DFT results

Na2MnN2 (P-3m1)
functional: r²SCAN+rVV10
atomic volume: 13.7 Å³ per atom

SnMo6S8 (P-1), no spin
functional: r2SCAN
atomic volume: 18.9 Å³ per atom
measured: SnMo6S8 (R-3): volume 18.39 Å³/atom (diffraction)

C15 HfMo2
functional: r2SCAN
atomic volume: 17.9 Å³ per atom
measured: volume 18.13 Å³/atom (diffraction)

AgF2 (Pbca)
functional: PBE
atomic volume: 15.4 Å³ per atom
measured: volume 13.80 Å³/atom (diffraction)

PbMnF6 (R-3m)
functional: r2SCAN
atomic volume: 12.7 Å³ per atom

Na2TcI6 (P-31m)
functional: r²SCAN+rVV10
atomic volume: 37.0 Å³ per atom

CaIrPb (Pnma)
functional: r2SCAN
atomic volume: 22.9 Å³ per atom

Cs2ThPaF11 (Cm), no spin
functional: r2SCAN
atomic volume: 21.1 Å³ per atom